{"compound": "Sr3Mg2Zn7", "space_group": "C2/m", "system": "(100) surface, 14.0 Å film", "method": "SG4", "DOS near EF (about ±0.2 eV) [states/eV per atom]": 0.597}
{"compound": "cesium rubidium gold antimonide Cs3Rb2AuSb2", "space_group": "R-3m", "method": "AM05", "remark": "doubtful: it includes the strain energy of another functional's geometry", "ΔEf [eV per atom]": -0.4}
{"compound": "Cs2Ba3Cu2Sb2S10", "space_group": "P-1", "system": "Sn_Sb, 1/4 substitution", "method": "hybrid DFT (HSE06)", "remark": "doubtful: it includes the strain energy of another functional's geometry", "energy of substitution [eV]": 0.6}
{"compound": "YRh2Zn2", "space_group": "P4/mbm", "method": "MACE-MPA-0 (machine-learned potential)", "compression modulus [GPa]": 127}
{"compound": "K2MgC2O6", "space_group": "R-3m", "system": "neutral C vacancy, 33-atom cell", "method": "DFT (PBEsol)", "remark": "doubtful", "cell spin magnetic moment [μB]": 4, "highest spin moment of any atom [μB]": 1.302}
{"compound": "intermetallic Ti2AgAl3", "space_group": "P3m1", "system": "(11-20) slab, 8.7 Å slab", "method": "HSE12s", "theoretical electronic band gap [eV]": 0.0}
{"compound": "Ti5Si3", "space_group": "P63/mcm", "system": "Y substituting for Ti (8-fold site), 1 in 20", "method": "r2SCAN+SOC", "DOS near EF (about ±0.4 eV) [states/eV per atom]": 0.671}
{"compound": "CeCuGe", "space_group": "P63/mmc", "measured": "a = 4.311, c = 7.933 Å (polycrystal, powder X-ray diffraction)", "method": "DFT (PBEsol)", "a-axis lattice constant [angstrom]": 4.199, "c-axis lattice parameter [angstrom]": 7.714}